DFT results

According to PET-OMAD-S (machine-learned potential), ordered In0.5Ga0.5As in R-3m has an enthalpy of formation of -0.05 eV per atom.

At the DFT-PBE level, HfTiVN3 in P3m1 shows an enthalpy of formation of -1.45 eV per atom.

At the DFT (r2SCAN) level, rock-salt NbC in Fm-3m shows an enthalpy of formation of -0.70 eV per atom. Experiment gives NbC (Fm-3m) a formation enthalpy of -140.6 kJ/mol (fcc, 298 K).

At the DFT-PBE level, La2YScO6 in P3m1 shows an enthalpy of formation of -3.40 eV per atom.

According to PET-OMat-S (machine-learned potential), NiPtRu2 in P-6m2 has an enthalpy of formation of 0.15 eV per atom.

At the DFT-PBEsol level, BaPdCdGa2 in P4/nmm shows an enthalpy of formation of -0.53 eV per atom.

According to DFT-PBE, Ag3Cl2Br in Immm has an enthalpy of formation of -0.42 eV per atom.

According to AM05, VHI in P63/mmc (remark: doubtful: it includes the strain energy of another functional's geometry) has an enthalpy of formation of 0.19 eV per atom.

According to DFT (LDA), MoNbS4 in P2/m has an enthalpy of formation of -1.08 eV per atom.

At the DFT-PBE level, WSbBr in P-6m2 (remark: doubtful: it includes the strain energy of another functional's geometry) shows an enthalpy of formation of 0.42 eV per atom.

According to DFT-PBE, ordered Sn0.25Si0.75O2 in Immm has an enthalpy of formation of -2.25 eV per atom.

At the RPBE level, TiSi5N8 in I-4 (remark: doubtful: it includes the strain energy of another functional's geometry) shows an enthalpy of formation of -0.92 eV per atom.

At the DFT-PBEsol level, Pt3Cu2 in P-3m1 shows an enthalpy of formation of 0.18 eV per atom.

At the DFT-PBEsol level, Al4NiCo2Ir in Pmm2 shows an enthalpy of formation of -0.70 eV per atom.

At the SCAN level, MnP-type platinum silicide (remark: doubtful: it includes the strain energy of another functional's geometry) shows an enthalpy of formation of -0.81 eV per atom. Experiment gives it a formation enthalpy of -120 kJ/mol (298.15 K).

According to MACE-MPA-0 (machine-learned potential), ordered Hf0.5Ti0.5O2 in C2/m (25% unlike-species pairs, C2/m ordering) has an enthalpy of formation of -3.45 eV per atom. When HfTiO4 (orthorhombic alpha-PbO2 type, disordered, Pbcn) is measured, the formation enthalpy is -2034 kJ/mol (powder, 298 K, oxide-melt solution calorimetry with tabulated oxide enthalpies).

According to DFT-PBEsol, NiZn in R-3m has an enthalpy of formation of -0.15 eV per atom.

At the MACE-MPA-0 (machine-learned potential) level, ordered Sn0.2Ge0.8Se0.2Te0.8 in R3m (remark: doubtful: it includes the strain energy of another functional's geometry) shows an enthalpy of formation of -0.17 eV per atom.

According to optB88-vdW, ordered AgGaS0.5Se1.5 in P3m1 (remark: doubtful: it includes the strain energy of another functional's geometry) has an enthalpy of formation of -0.07 eV per atom.

At the DFT (r2SCAN) level, ordered NaIn0.5Ga0.5 in F-43m shows an enthalpy of formation of -0.18 eV per atom.

According to PET-OMat-S (machine-learned potential), In2AsAlN4 in Pm has an enthalpy of formation of -0.10 eV per atom.

According to DFT-PBEsol, ordered Hf0.5Zr0.5N in P4/mmm has an enthalpy of formation of -1.91 eV per atom.

At the DFT-PBE level, Tb2YCo13C2 in P6/mmm shows an enthalpy of formation of -0.14 eV per atom.

According to AM05, Mo5As4 in I4/m has an enthalpy of formation of -0.28 eV per atom.